Simulation summary

BiSbAs₂ [R3m], +1% [1-100] uniaxial strain, lateral dimensions fixed by optPBE-vdW -> computed band gap 0.00 eV
Cs₂PdH₆ [Fm-3m] by r2SCAN meta-GGA -> lowest optical phonon at the zone centre (negative if imaginary) 57.53 cm⁻¹, mean electronic relative permittivity 2.679, long-wavelength refractive index (mean over directions) 1.637, birefringence (extraordinary less ordinary index) 0.000
Li₂H₄O₂BrI [Pmm2], -0.5% uniaxial strain parallel to [001] by HSE06 hybrid DFT -> computed band gap 4.97 eV
Pb₃O₄ [Pbam], ε_biax = +1.5% in the (100) plane by DFT-LDA -> volume 16.1 Å³ per atom [experiment: unstrained Pb3O4 (P42/mbc): volume = 18.20 Å³/atom (293 K, diffraction)]
ordered Mg₀.₅Zn₀.₅SiP₂ [Cm] by HSE06 hybrid DFT -> formation energy -0.38 eV per atom
InCl₂I [C2/m] by evGW0@r2SCAN -> computed band gap 5.06 eV
AlB2-type ScB₂ by HSE06 hybrid DFT -> density of states within about 0.2 eV of the Fermi level 0.225 states/eV per atom, mean Fermi velocity 7.271 10⁵ m/s
HfTiZr6 [Cmmm], on the lattice of HfTiNb6 by DFT (PBEsol) -> mean distance to the nearest neighbour 2.823 Å, mean distance from the Zr site to its first shell of neighbours 2.937 Å
ordered Na₀.₅Li₁.₅BF₅ [C2/m], ε_biax = +1% in the (001) plane by HSE06 hybrid DFT -> lattice constant a 13.03 Å, lattice constant b 5.406 Å, density 2.367 g/cm³, mean distance to the nearest neighbour 1.621 Å, shortest distance from F to its first shell of neighbours 1.393 Å, longest distance from F to its first shell of neighbours 1.993 Å
ScPdCu [Cmcm] by PET-OMat-S (machine-learned potential) -> formation energy -0.59 eV per atom
BaAuAgSnGe [C2] by HSE06 hybrid DFT -> lowest optical phonon at the zone centre (negative if imaginary) 20.63 cm⁻¹
Y4Si3Ge5 [C2] by HSE06 hybrid DFT -> formation energy -0.55 eV per atom
Rb₂LiYI₆ [Fm-3m] by HSE06 hybrid DFT -> volume 42.7 Å³ per atom
CaSnTe₂ [P4/mmm] by DFT (PBEsol) -> shear modulus (Hill average) 24.72 GPa, Young's modulus (Hill average) 62.52 GPa, elastic constant C11 78.49 GPa, elastic constant C12 43.39 GPa, elastic constant C13 9.89 GPa
LiAg₂NbSeS₃ [Cm] by optB88-vdW -> volume 28.0 Å³ per atom
BeHg₃S₄ [P-43m] by DFT (PBEsol) -> highest zone-centre vibration of the computed cell 480.5 cm⁻¹, Poisson's ratio (Hill average) 0.348, longitudinal speed of sound in a polycrystal 3.757 km/s, transverse speed of sound in a polycrystal 1.812 km/s, elastic Debye temperature 216.6 K
ordered In₀.₂₅Ga₀.₇₅P₀.₇₅Sb₀.₂₅ [R3m], ε_biax = +1% in the (0001) plane by GAM -> volume 25.1 Å³ per atom
PtSiO₃ [C2/m] by rVV10 (remark: doubtful) -> hole mass (harmonic mean over directions) 2.911 m_e
Nb₂V₃Fe [R-3m], ε_biax = -3% in the (0001) plane by SevenNet-l3i5 (machine-learned potential) -> energy relative to the unstrained cell 18.03 meV/atom, mean in-plane stress, positive in tension -6.642 GPa
LaAgSb [P-6m2] by HSE06 hybrid DFT -> density of states within about 0.2 eV of the Fermi level 0.619 states/eV per atom, mean Fermi velocity 4.160 10⁵ m/s, shear modulus (Hill average) 39.66 GPa, Young's modulus (Hill average) 99.75 GPa, Poisson's ratio (Hill average) 0.258, longitudinal speed of sound in a polycrystal 4.023 km/s
Ni₂In₂SnSb [P-4m2], lattice fixed to that of Au₂In₂SnSb by PBEsol+DMFT -> largest lasting moment of a d shell in the paramagnet 0.086 μB, largest instantaneous moment of a d shell 0.984 μB, mass enhancement of the quasiparticles 1.294
Nb5Mo3 [P4/mmm], -1% biaxial strain in the (100) plane by r2SCAN meta-GGA -> volume 16.8 Å³ per atom
YSc₂GaN₄ [Pm] by SevenNet-0 (machine-learned potential) -> volume 14.1 Å³ per atom
HfPtPdAg [I-4m2] by HSE06 hybrid DFT -> volume 16.5 Å³ per atom